{"formula": "SnBaO₃", "sg": "Imma, orthorhombic", "case": "-1.6% uniaxial strain along [001]", "xc": "PBEsol", "longest Sn bond length in the first coordination shell [Å]": 2.071}
{"formula": "Ta₂O₅", "sg": "Cm, monoclinic", "case": "+4.5% shear strain between [010] and [001]", "xc": "r2SCAN", "calculated Eg [eV]": 3.5, "experiment": "unstrained Ta2O5 (phase not stated): band gap 4.2 eV (300 K)"}
{"formula": "Sc₂CoLi", "sg": "Fm-3m, cubic", "xc": "SevenNet-0 (machine-learned potential)", "ΔHf [eV/atom]": -0.2}
{"formula": "β-SbO2", "sg": "C2/c", "case": "+1.5% uniaxial strain along [100]", "xc": "PET-OMAD-S+D3(BJ) (machine-learned potential)", "average volume per atom [Å³/atom]": 13, "experiment": "unstrained SbO2 (C2/c): volume 12.66 Å³/atom (diffraction)"}
{"formula": "wurtzite InSb", "sg": "P6₃mc, hexagonal", "xc": "r2SCAN", "crystal density [g cm⁻³]": 5.578, "average nearest-neighbor distance [Å]": 2.836, "unit-cell edge length a [Å]": 4.623, "unit-cell parameter c [Å]": 7.610, "mean distance d_avg of the 4 nearest atoms from the Sb site [Å]": 2.839, "experiment": "InSb (F-43m): density 5.77 g/cm³ (300 K); InSb (P63mc): a = 4.571, c = 7.522 Å (nanostructure, X-ray diffraction)"}
{"formula": "Ge₅HfN₈", "sg": "R-3m, rhombohedral", "xc": "PBEsol", "average volume per atom [Å³/atom]": 11}
{"formula": "AgFe", "sg": "P4/mmm, tetragonal", "xc": "MACE-MPA-0 (machine-learned potential)", "remark": "without LO-TO splitting", "maximum zone-center phonon frequency (no LO-TO splitting) [cm⁻¹]": 211}
{"formula": "cubic perovskite MgCsF₃", "case": "-3% uniaxial strain along [111]", "xc": "PBEsol", "hole conductivity effective mass (directional harmonic mean) [mₑ]": 1.158, "elastic strain energy [meV/atom]": 5.754, "uniaxial normal stress (compression negative) [GPa]": -3.908}
{"formula": "SnS2", "case": "sheet", "xc": "PW91", "remark": "without LO-TO splitting", "maximum zone-center phonon frequency (no LO-TO splitting) [cm⁻¹]": 347}
{"formula": "NbPI", "sg": "P-6m2", "case": "at 1.5 GPa", "xc": "LDA", "average volume per atom [Å³/atom]": 21}
{"formula": "Pb2CGe", "sg": "P-4m2", "xc": "PET-OMAD-S (machine-learned potential)", "polycrystalline shear modulus in the Voigt-Reuss-Hill approximation [GPa]": 17.35, "Hill Young's modulus EH [GPa]": 47.25, "C11 [GPa]": 79.42, "C12 [GPa]": 43.65, "C13 [GPa]": 48.49, "C33 [GPa]": 71.20}
{"formula": "MoSeTe", "sg": "P-6m2, hexagonal", "case": "-4.5% biaxial strain in the (0001) plane", "xc": "r2SCAN+D3(BJ)", "wavenumber of the lowest-lying optical phonon at the Brillouin zone centre (negative if imaginary) [cm⁻¹]": 26.34}
{"formula": "Ga₃Pd₇", "sg": "C2/m, monoclinic", "case": "-3% biaxial strain in the (001) plane, other dimensions held", "xc": "PET-OMAD-S (machine-learned potential)", "elastic strain energy [meV/atom]": 34.96, "average in-plane stress (σxx + σyy)/2 (tensile > 0) [GPa]": -14.22}
{"formula": "TiCoNi3Si10", "sg": "R3m", "xc": "PET-OMat-S (machine-learned potential)", "remark": "without LO-TO splitting", "maximum zone-center phonon frequency (no LO-TO splitting) [cm⁻¹]": 390}
{"formula": "SnZr₂Ba₃O₉", "sg": "Cmmm, orthorhombic", "case": "at 10 GPa", "xc": "LDA", "average volume per atom [Å³/atom]": 13}
{"formula": "Ti₅TlSe₈", "sg": "C2/m, monoclinic", "xc": "PW91", "average DOS within approximately ±0.4 eV of the Fermi level [states/eV per atom]": 0.729}
{"formula": "Pt2NCl", "sg": "P42", "xc": "PBE", "remark": "doubtful", "unit-cell edge length a [Å]": 7.512, "unit-cell parameter c [Å]": 5.955}
{"formula": "Ge₂BiSb₃Te₈", "sg": "Cm, monoclinic", "xc": "MACE-MPA-0 (machine-learned potential)", "ΔHf [eV/atom]": 0.0}
{"formula": "ordered Sc₀.₅In₀.₅N", "sg": "R-3m, rhombohedral", "case": "at 6 GPa", "xc": "SevenNet-l3i5 (machine-learned potential)", "average volume per atom [Å³/atom]": 12}
{"formula": "Pt3Au", "sg": "Pm-3m", "xc": "PBEsol", "average DOS within approximately ±0.2 eV of the Fermi level [states/eV per atom]": 1.050, "mean Fermi velocity ⟨vF⟩ [10⁵ m/s]": 4.035, "polycrystalline shear modulus in the Voigt-Reuss-Hill approximation [GPa]": 63.84, "Hill Young's modulus EH [GPa]": 176.9, "C11 [GPa]": 316.5, "C12 [GPa]": 229.2}
{"formula": "SnAl₂Zr", "sg": "Pmm2, orthorhombic", "xc": "PBE", "remark": "without LO-TO splitting", "maximum zone-center phonon frequency (no LO-TO splitting) [cm⁻¹]": 245}
{"formula": "WTiCV", "sg": "R3m, rhombohedral", "xc": "PBE", "crystal density [g cm⁻³]": 9.277, "average nearest-neighbor distance [Å]": 2.287, "unit-cell edge length a [Å]": 2.951, "unit-cell parameter c [Å]": 20.98, "mean distance d_avg of the 12 nearest atoms from the V site [Å]": 2.886}
{"formula": "rhombohedral AlLaO₃", "sg": "R-3c, rhombohedral", "xc": "HSE06", "calculated Eg [eV]": 5.5, "experiment": "band gap 5.6 eV (single crystal, optical measurement)"}
{"formula": "IrW₃Ti₄Si₈", "sg": "Pm, monoclinic", "case": "at 8 GPa", "xc": "PET-OMAD-S (machine-learned potential)", "average volume per atom [Å³/atom]": 13}
{"formula": "GeSe", "case": "2D slab, +2% biaxial strain in its plane", "xc": "PBE", "wavenumber of the lowest-lying optical phonon at the Brillouin zone centre (negative if imaginary) [cm⁻¹]": 71.08}
{"formula": "ZnSn₂O₃", "sg": "C2/m, monoclinic", "xc": "PBEsol", "average electron effective mass [mₑ]": 0.43}
{"formula": "Ag4CuAuIn2", "sg": "Pmm2", "xc": "SevenNet-0 (machine-learned potential)", "bulk elastic modulus [GPa]": 89}
{"formula": "SnPbSSe", "sg": "Amm2, orthorhombic", "case": "-3% uniaxial strain along [100]", "xc": "LDA (VWN)", "calculated Eg [eV]": 0.4}
{"formula": "Li2CuSb", "sg": "Fm-3m", "xc": "WC", "average DOS within approximately ±0.2 eV of the Fermi level [states/eV per atom]": 0.325, "mean Fermi velocity ⟨vF⟩ [10⁵ m/s]": 6.558}
{"formula": "CsCl-type GaCo", "case": "+0.8% uniaxial strain along [111]", "xc": "WC", "average DOS within approximately ±0.2 eV of the Fermi level [states/eV per atom]": 0.634, "mean Fermi velocity ⟨vF⟩ [10⁵ m/s]": 2.498}
{"formula": "PdSi", "sg": "P2₁3, cubic", "xc": "PBE", "bulk elastic modulus [GPa]": 149}
{"formula": "LaYRu6Sn4", "sg": "P6/mmm", "xc": "MACE-MPA-0 (machine-learned potential)", "remark": "without LO-TO splitting", "maximum zone-center phonon frequency (no LO-TO splitting) [cm⁻¹]": 255}